First-principles data

We ran r²SCAN on a (001)-oriented film of GeO2 (roughly 7 angstroms thick) and found that its calculated electronic band gap is 1.13 eV.

We ran rev-vdW-DF2 on ordered Sn0.5Ge0.5Se (space group No. 11) and found that its calculated electronic band gap is 0.52 eV.

We ran r2SCAN0 on Hf2SiGeO8 (space group P-4m2) and found that its calculated electronic band gap is 7.27 eV.

When the (1 0 0) facet of Ga2AlPAs2 (space group No. 119) (5.9 Å slab) is calculated with HSE06@PBE, the calculated electronic band gap is 0.85 eV.

When the (0001) facet of beta-Ge3N4 (space group No. 176) (6.2 Å slab) is calculated with PBE+D3, the calculated electronic band gap is 1.05 eV.

When the (11-20) surface of SrMgSeTe (space group R3m) (4.3 Å film) is calculated with HSE, the calculated electronic band gap is 2.86 eV.

We ran GGA-PBEsol on the (11-20) facet of In3Al2P3As2 (space group No. 160) (8.2 Å slab) and found that its calculated electronic band gap is 1.25 eV.

When the (010) surface of HfSnO4 (space group P21/m) (5.2 Å film) is calculated with HSE06@PBE, the calculated electronic band gap is 3.52 eV.

When SiC (space group No. 8) is calculated with HSE06@PBE, the calculated electronic band gap is 3.04 eV. Experimentally, SiC (4H, P63mc) has a band gap of 3.26 eV (below 5 K).

We ran GGA-PBEsol on SrCo2P2 (space group No. 139) and found that its calculated electronic band gap is 0.00 eV.

When the (1 1 0) facet of Hf2Ta3C5 (space group No. 139) (9.1 Å slab) is calculated with r2SCAN+rVV10, the calculated electronic band gap is 0.00 eV.

When ordered Sn0.5Si0.5O2 (space group No. 65) is calculated with LAK, the calculated electronic band gap is 3.35 eV.

When monoclinic Cu2GeS3 (space group Cc) is calculated with PW91, the calculated electronic band gap is 0.17 eV. In experiments on it, the band gap is 1.65 eV (powder, 295 K, quantum-efficiency edge).

We ran HSE06@PBE on defect chalcopyrite ZnGa2Te4 (space group No. 82) and found that its calculated electronic band gap is 1.80 eV. As measured, it has a band gap of 1.35 eV (defect chalcopyrite, 298 K, structure assignment uncertain).

We ran GGA-PBEsol on RuNi (space group No. 12) and found that its calculated electronic band gap is 0.00 eV.

When the (11-20) facet of VNbC2 (space group No. 187) (7.6 Å slab) is calculated with r²SCAN, the calculated electronic band gap is 0.00 eV.

We ran r²SCAN on the (0 1 0) facet of InGa2Sb3 (space group No. 8) (20.2 Å slab) and found that its calculated electronic band gap is 0.66 eV.

We ran PBE0@PBE on ordered CdS0.75Se0.25 (space group No. 156) and found that its calculated electronic band gap is 2.35 eV.

When CaTiO3 (space group No. 148) is calculated with GGA-PBEsol, the calculated electronic band gap is 3.68 eV. When CaTiO3 (Pnma) is measured, the band gap is 3.6 eV (approximate).

When a sheet of Bi2SeTe2 is calculated with HSE06@PBE, the calculated electronic band gap is 1.34 eV.

When the (0 1 0) facet of SnGe2Te3 (space group No. 8) (4.3 Å slab) is calculated with HSE06@PBE, the calculated electronic band gap is 0.96 eV.

When the (1 1 1) facet of Cs2ZrI6 (space group No. 225) (6.7 Å slab) is calculated with r²SCAN, the calculated electronic band gap is 2.34 eV.

We ran PBE+D3(BJ) on a 2D sheet of BiSbS3 (space group No. 160) (2-layer) and found that its calculated electronic band gap is 0.62 eV.

When a 2D sheet of BiSbTe3 (space group No. 160) (2-layer) is calculated with r2SCAN+rVV10, the calculated electronic band gap is 0.73 eV.